First-principles data

Calculations on Ag2TaNbO6 (P4/m) with DFT-PBEsol yield a calculated energy band gap of 1.08 eV.

With DFT-PBE, we obtain for AlScN2 (#123) (-1% biaxial strain in the (110) plane) (remark: doubtful) a total (electronic + ionic) dielectric constant of 94.8.

Calculations on GaScN2 (#166) (on the lattice of ScInN2) with PBE0 yield a calculated minimum direct band gap of 2.924 eV.

Calculations on BaZrPb2O7 (Imma) with DFT-PBEsol yield a volume per atom of 14.5 Å³/atom.

Calculations on AlIn3O6 (#8) with r2SCAN+D3(BJ)-ATM yield a harmonic mean of the directional hole effective masses of 1.467 m_e.

Calculations on Pb2TeSeO6 (Pm) with DFT (r2SCAN) (remark: doubtful: it includes the strain energy of another functional's geometry) yield a heat of formation of -1.21 eV/atom.

Calculations on WV (#141) with DFT (r2SCAN) (remark: doubtful) yield a near-Fermi-level density of states (DOS, window half-width ≈ 0.4 eV) of 0.842 states/eV per atom.

With DFT-PBEsol, we obtain for CaF2 (Fm-3m) (-3% biaxial strain in the (001) plane) a calculated energy band gap of 7.28 eV. In experiments on unstrained CaF2 (Fm-3m), the optical gap is 11.11 eV (single crystal, synchrotron normal-incidence reflectance).

Calculations on Pt3CoFe4 (#139) (+1.2% biaxial strain in the (001) plane) with DFT-PBE (remark: doubtful) yield a strain energy of 2.777 meV/atom.

Calculations on an ultrathin sheet of indium monotelluride (+1% uniaxial strain in its plane, at right angles to a shortest lattice vector) with DFT-PBE yield an average nearest-neighbor distance ⟨d_NN⟩ of 2.856 Å, a vertical distance between the top and bottom atoms of 5.583 Å, a shortest center-to-vertex distance in the In coordination polyhedron of 2.826 Å, a d_max from In to its first coordination shell of 2.894 Å and an in-plane strain perpendicular to the loading direction of -0.229 %.

With DFT (LDA), we obtain for Al4In2N5Sb (#156) a volume per atom of 14.0 Å³/atom.

Calculations on Sc2YN3 (#11) with SevenNet-l3i5 (machine-learned potential) yield a heat of formation of -1.83 eV/atom.

Calculations on BiPb2SbS6 (#12) with DFT-PBE yield an a-axis length of 12.13 Å, a length of lattice vector b of 7.176 Å, a lattice constant c of 7.298 Å, a ρ of 5.856 g cm⁻³, an average nearest-neighbor distance ⟨d_NN⟩ of 2.650 Å and a cell angle beta (conventional cell) of 123.2 degrees.

Calculations on Ag3Ta (#221) (+1.5% uniaxial strain along [111]) with LAK yield a near-Fermi-level density of states (DOS, window half-width ≈ 0.2 eV) of 1.635 states/eV per atom.

Calculations on Mg2STe (#160) with PBE+D3 yield an electron effective mass m* of 0.24 m_e.

Calculations on Ru2ScY4Mg (#166) with DFT (LDA) yield a near-Fermi-level density of states (DOS, window half-width ≈ 0.2 eV) of 1.095 states/eV per atom.